Simulation summary

monoclinic Ni₂Y₂CGe₂ (space group C2/m), under 16 GPa / PET-MAD-S 1.6 (machine-learned potential) / volume per atom: 14 Å3/atom
RuAl3 (space group P63/mmc), -2% biaxial strain in the (11-20) plane / DFT (PBEsol) / volume per atom: 15 Å3/atom
hexagonal ThK₂F₆ (space group P-62m) / r2SCAN meta-GGA / volume per atom: 16 Å3/atom
thiourea (CH₄N₂S) (space group Pnma), +1.2% strain applied along the [001] axis / r2SCAN+D3(BJ) / volume per atom: 11 Å3/atom [expt.: unstrained CH4N2S (Pnma): volume 11.27 Å³/atom (diffraction)]
δ-TaN / AM05+SOC / volume per atom: 10 Å3/atom [expt.: TaN (P6/mmm): volume 11.28 Å³/atom (diffraction)]
C34H26 (space group P-1) / CHGNet 0.3.0+D3(BJ) (machine-learned potential) / volume per atom: 9 Å3/atom [expt.: volume 10.18 Å³/atom (293 K, diffraction)]
FeIr7 (space group Fm-3m) / MACE-MPA-0 (machine-learned potential) (remark: not the ground state) / volume per atom: 14 Å3/atom
cubic RuTiSrBaO₆ (space group F-43m), +4.5% strain applied along the [111] axis / DFT (PBEsol) / volume per atom: 12 Å3/atom
rhombohedral MgZn₂La₄ (space group R-3m) / HSE06 hybrid DFT / volume per atom: 30 Å3/atom
tetragonal ordered Ba₁.₅Ca₀.₅Ag₂SeTeF₂ (space group I4mm) / HSE06 hybrid DFT / volume per atom: 23 Å3/atom
tetragonal ordered CuIn₀.₅Ga₀.₅Te₂ (space group I-42m) / PET-OMat-S (machine-learned potential) / volume per atom: 30 Å3/atom
Ta12SnRh3 (space group Fm-3) / r2SCAN meta-GGA / volume per atom: 17 Å3/atom
monoclinic Al₂Ga₄AsSb₅ (space group C2) / r2SCAN meta-GGA / volume per atom: 28 Å3/atom
monoclinic La₂SiO₅ (space group C2/c), +1.5% equibiaxial strain in (001) / r2SCAN+SOC / volume per atom: 17 Å3/atom
rhombohedral HfBaS₃ (space group R-3) / r2SCAN meta-GGA / volume per atom: 27 Å3/atom
triclinic ordered Si₀.₅Ge₁.₅N₂O (space group P1), +4.5% equibiaxial strain in (001) / DFT (PBEsol) / volume per atom: 14 Å3/atom